[DFT (LDA)] Sb2Ga3N3As2 (R3m): V/N = 16.3 A^3/atom
[PET-OMAD-S (machine-learned potential)] Ga4InSb5 (R3m): V/N = 29.7 A^3/atom
[DFT (PBEsol)] Cs2CuYBr6 (Fm-3m): V/N = 31.5 A^3/atom
[GFN1-xTB (tight binding)] Pd (Fm-3m), at 5 GPa: V/N = 15.3 A^3/atom; vs measured: Pd (Fm-3m) at ambient pressure: volume 14.75 Å³/atom (diffraction)
[DFT (PBEsol)] SrGa2Se4 (strontium selenogallate) (Cccm): V/N = 26.1 A^3/atom
[SevenNet-l3i5 (machine-learned potential)] AlGaP2 (P3m1), (11-20) in-plane biaxial strain of -2.4%: V/N = 20.2 A^3/atom
[DFT (PBEsol)] RhIrO4 (Cmmm), -0.8% uniaxial strain along [001]: V/N = 10.4 A^3/atom
[DFT (PBEsol)] Co3Ni2Si10 (C2/m), +1% uniaxial strain along [001]: V/N = 12.7 A^3/atom
[DFT (PBE)] o-hafnium dioxide (Pca21), (001) in-plane biaxial strain of +2%: V/N = 11.6 A^3/atom; vs measured: unstrained HfO2 (P21/c): volume 11.53 Å³/atom (diffraction)
[DFT (LDA)] CdNiMn2 (P4/mmm): V/N = 13.4 A^3/atom
[PBE+D3(BJ)] MgPbSe2 (P-6m2): V/N = 32.7 A^3/atom
[DFT (PBEsol)] TiNiGe2 (Pmn21), -2.25% biaxial strain in the (001) plane: V/N = 13.9 A^3/atom
[DFT (PBEsol)] B1 silicon carbide: V/N = 8.2 A^3/atom; vs measured: SiC (R3m): volume 10.36 Å³/atom (diffraction)
[MACE-MPA-0 (machine-learned potential)] Zn2Sn3O8 (C2/m): V/N = 12.9 A^3/atom
[DFT (PBEsol)] C15 TaV2 (Fd-3m): V/N = 14.6 A^3/atom; vs measured: volume 15.29 Å³/atom (diffraction)
[DFT (r2SCAN)] Zr2CaBaO6 (I-42m): V/N = 14.0 A^3/atom